Simulation summary

According to PBEsol, a Sr2Ca2Bi2O(100) slab (Imm2, No. 44) (thickness t = 12.0 Å) (remark: doubtful) has an E_vac − EF of 3.20 eV. According to PBEsol, ZrMoTe8 (P422, No. 89) has a DOS within ~0.2 eV of EF of 0.282 states/eV per atom. According to PBE, Ag substituting for Mg (site 2 of 2) in Mg4GeSnO8 (P3m1) (1 in 8) has a total spin magnetic moment of the cell of 0.996 μ_B and a maximum local spin moment of 0.445 μ_B. According to r2SCAN, ScBi2FeO6 (R3, No. 146) (remark: not the ground state) has a Voigt–Reuss–Hill shear modulus of 38.72 GPa, a VRH Young's modulus of 102.5 GPa, an elastic stiffness constant C11 of 202.7 GPa, an elastic stiffness constant C12 of 107.4 GPa, an elastic stiffness constant C13 of 39.58 GPa and an elastic stiffness constant C33 of 134.8 GPa. At the RPBE level, Al5In3P4As4 (P1) (remark: doubtful: it includes the strain energy of another functional's geometry) shows a formation energy referenced to the Cm phases of In2PAs and Al2PAs of 19.34 meV atom⁻¹. According to PBE+D3, the (100) surface of Hg2In (I4/mmm) (5.5 Å film) has a specific surface energy of 0.57 J m-2. According to PBEsol, In2SbP (P-4m2, No. 115) has a density ρ of 5.327 g cm⁻³, a mean distance to the closest neighbouring atom of 2.642 Å, an average nearest-neighbor distance around P (CN = 4) of 2.597 Å and an average nearest-neighbor distance around Sb (CN = 4) of 2.779 Å. According to LDA, a two-dimensional (2D) nanosheet of GeC (P-6m2, No. 187) (2 layers thick) (remark: doubtful) has an electron affinity χ of 3.25 eV. At the PBE+D3(BJ) level, a neutral interstitial O atom in Ba4As3 (I-43d, No. 220) (supercell of 28 atoms) shows a DOS within ~0.4 eV of EF of 0.623 states/eV per atom. At the LDA level, a two-dimensional (2D) nanosheet of Ga8Te3SeS4 shows a mean distance to the closest neighbouring atom of 2.427 Å, a height difference Δz between the highest and lowest atoms of 4.794 Å, an a-axis lattice constant of 7.495 Å, an average nearest-neighbor distance around Se (CN = 3) of 2.425 Å and an average nearest-neighbor distance around Te (CN = 3) of 2.580 Å. At the PBEsol level, RbSnCl3 (P2_1/m, No. 11) (remark: doubtful) shows a mean electronic dielectric constant ε∞ of 3.455 and a zero-frequency electronic refractive index (directional average) of 1.859. According to MACE-MPA-0 (machine-learned potential), the (100) surface of PtBi2 (I4/mmm) (6.8 Å film) has a specific surface energy of 0.48 J m-2. According to PBE+D3(BJ), a two-dimensional (2D) nanosheet of Hf3TiS8 (P2/m, No. 10) (1L) has an ionization potential (IP) of 6.19 eV. According to PBEsol+D3, a two-dimensional (2D) nanosheet of Sb2Te3 (R-3m, No. 166) (1L) has an ionization potential (IP) of 4.80 eV. At the PBEsol level, neutral antisite Hf on the Mo sublattice in HfMoCN (P3m1, No. 156) (supercell of 36 atoms) shows a DOS within ~0.4 eV of EF of 0.407 states/eV per atom. According to WC, a phenacite-type Ge3N4(0001) slab (thickness t = 4.7 Å) has a calculated Eg (direct) of 0.394 eV. At the LDA level, the (001) surface of NiSi (Pmmn) (9.4 Å film) shows a calculated VBM–CBM gap of 0.00 eV. When bulk NiSi (Pnma) is measured, the band gap is 0 eV (a metal, no gap). At the r2SCAN+D3(BJ) level, a two-dimensional (2D) nanosheet of Sn2S3Se (C2/m, No. 12) (1L) shows a me* of 0.36 mₑ. At the PBEsol level, SrTiO3 (R3m) shows a calculated largest eigenvalue gap in the neighborhood of the Fermi level of 1.964 eV and a calculated E_LUMO − E_HOMO of 1.964 eV. Measurements on SrTiO3 (cubic perovskite) find a band gap of 3.25 eV (indirect). According to r2SCAN, the (11-20) surface of In2Al3P4As (R3m) (6.0 Å film) has a calculated VBM–CBM gap of 0.81 eV. At the PBE level, Ti5Si3 (P6_3/mcm, No. 193) shows a DOS within ~0.4 eV of EF of 0.718 states/eV per atom. At the optB86b-vdW level, a CoCuAl3(11-20) slab (P3m1, No. 156) (thickness t = 6.1 Å) shows a DOS within ~0.2 eV of EF of 0.561 states/eV per atom. According to PBE, a two-dimensional (2D) nanosheet of Fe2PCl (P4mm, No. 99) (2 layers thick) has a DOS within ~0.2 eV of EF of 0.652 states/eV per atom, a spin polarization near the Fermi level of -16.87 % and a maximum local spin moment of 2.132 μ_B. According to PBE, substitutional Te on the Sb site (next to 3 Al and 1 In) in In4AlP3Sb2 (Cm, No. 8) (on 1 of 6 sublattice sites) (remark: doubtful: it includes the strain energy of another functional's geometry) has a substitutional energy of 0.08 eV. According to PBEsol, the (110) surface of zinc-blende GaSb (F-43m) (8.6 Å film) has a calculated VBM–CBM gap of 0.50 eV. In the lab, bulk GaSb (zincblende, F-43m) shows a band gap of 0.81 eV (4 K). At the PBE0 level, Zn3Cd2HgS6 (Pm, No. 6) shows a calculated VBM–CBM gap of 2.89 eV. At the PBEsol level, a NbWSi4(100) slab (C2/m, No. 12) (thickness t = 16.0 Å) shows a DOS within ~0.2 eV of EF of 0.443 states/eV per atom. At the PBE level, CaZrO3 (P3m1, No. 156) shows a softest optical mode frequency at q = 0 (negative if unstable) of 164.0 1/cm. At the PBEsol level, a RuNiSi2(110) slab (P4/mmm, No. 123) (thickness t = 6.2 Å) shows an E_vac − EF of 4.83 eV. According to PBE, a Co2Ni3Cu2(11-20) slab (R3m, No. 160) (thickness t = 5.0 Å) has a magnetic moment of 0.80 Bohr magnetons per atom. At the r2SCAN level, Pb5S4Se (C2/m, No. 12) (remark: doubtful) shows a harmonic average of the effective mass of holes over crystal directions of 0.148 mₑ. At the PBEsol level, substitutional Co on the Ni site (site 1 of 5) in Fe3PtNi8 (Pmmm, No. 47) (doped with 6.25% cobalt) shows a DOS within ~0.4 eV of EF of 0.850 states/eV per atom, a spin polarization near the Fermi level of -52.38 %, a total spin magnetic moment of the cell of 29.47 μ_B and a maximum local spin moment of 2.900 μ_B.